{"formula": "L12 Cu3Au", "sg": "Pm-3m", "xc": "optB86b-vdW", "volume [Å³/atom]": 13, "experimental value": "volume = 13.08 Å³/atom (diffraction)"}
{"formula": "C15 NbCo2", "xc": "PBE0", "spin moment of Nb [μB]": 0.00, "spin moment of Co [μB]": 1.97}